{"formula": "TaHf2C2Sb", "sg": "P63/mmc", "xc": "r²SCAN", "volume per atom [Å³/atom]": 15.1}
{"formula": "FeBaO4", "sg": "Pnma", "measured": "volume 15.08 Å³/atom (diffraction)", "xc": "r²SCAN+rVV10", "volume per atom [Å³/atom]": 14.8}
{"formula": "Nb4Tl5Se8", "sg": "Pm", "xc": "r²SCAN+rVV10", "net magnetic moment μ [μB per atom]": 0.00}
{"formula": "CaBa2H2O2", "sg": "I4/mmm", "xc": "HSE06", "E_form [eV atom⁻¹]": -1.78}
{"formula": "K2TeO4", "sg": "Pbcn", "xc": "r²SCAN", "modulus of rigidity [GPa]": 19, "tensile modulus [GPa]": 51}
{"formula": "W2YTlO8", "sg": "I-4", "xc": "HSE06", "calculated minimum direct band gap [eV]": 3.05, "calculated band gap including spin-orbit coupling [eV]": 2.86}
{"formula": "PdNd2O4", "sg": "Cmce", "xc": "r²SCAN", "volume per atom [Å³/atom]": 14.5}
{"formula": "BiAgS2", "sg": "Fd-3m", "case": "(100) facet", "xc": "the study of adsorption in HSE06 (starting from r²SCAN+rVV10's structures)", "Ead of O using HSE06 [eV]": 1.98, "Ead of S using HSE06 [eV]": 0.79, "HSE06 adsorption energy of O relative to that of S [eV]": 1.19}
{"formula": "KSbO2", "sg": "C2/c", "xc": "HSE06", "calculated E_gap [eV]": 2.81}
{"formula": "PbPd6Te", "sg": "Fm-3m", "xc": "r²SCAN", "density ρ [g/cm3]": 11.99, "energy relative to competing phases [meV/atom]": 67, "cohesion energy [eV atom⁻¹]": 3.94, "density of states at the Fermi energy [per eV per atom]": 0.64}
{"formula": "Bi4Ge5BO17F", "sg": "P1", "xc": "PBEsol", "bulk elastic modulus [GPa]": 53}
{"formula": "Zr5Sc2GeSe14", "sg": "P-1", "xc": "r²SCAN", "E_form [eV atom⁻¹]": -1.51}
{"formula": "L21 AlHfCo2", "case": "(331) facet", "xc": "r²SCAN", "γ_surf [J m⁻²]": 2.62}
{"formula": "GaLuO3", "sg": "P63cm", "xc": "HSE06", "calculated E_gap [eV]": 4.62}
{"formula": "Al9Mg7Sr2BaCsN16", "sg": "P1", "case": "(100) facet", "xc": "r²SCAN", "remark": "may be polar", "γ_surf [J m⁻²]": 1.42}
{"formula": "SnGa2ZnAs4", "sg": "I-42m", "xc": "r²SCAN, with faces that a learned potential relaxed and DFT didn't", "formation energy of a 5 nm nanoparticle from MLIP-relaxed slabs (no DFT relaxation) [eV atom⁻¹]": -0.184}
{"formula": "NbFeSn", "sg": "Pnma", "xc": "r²SCAN", "bulk elastic modulus [GPa]": 135}
{"formula": "Ni3GeBi", "sg": "P-6m2", "xc": "r²SCAN+rVV10", "net magnetic moment μ [μB per atom]": 0.00}
{"formula": "Ta11TiHfBi3O36", "sg": "P1", "xc": "r²SCANh", "E_form [eV atom⁻¹]": -2.88}
{"formula": "AgIr2P2Cl", "sg": "I4/mmm", "case": "(001) facet", "xc": "RPBE", "DFT-RPBE adsorption energy E_ads of H [eV]": 0.21}
{"formula": "NiScEr", "sg": "I41/amd", "xc": "r²SCAN", "remark": "4f moments left out", "net magnetic moment μ [μB per atom]": 0.00}
{"formula": "FeMnTi2", "sg": "Fm-3m", "xc": "r²SCAN", "net magnetic moment μ [μB per atom]": 0.48}
{"formula": "WNdN3", "sg": "Pca21", "case": "(110) facet", "xc": "r²SCAN", "remark": "perhaps lowered by a distortion", "γ_surf [J m⁻²]": 1.40}
{"formula": "GaCu3La5Si4BrF", "sg": "R3m", "xc": "r²SCAN+rVV10", "E_form [eV atom⁻¹]": -1.18}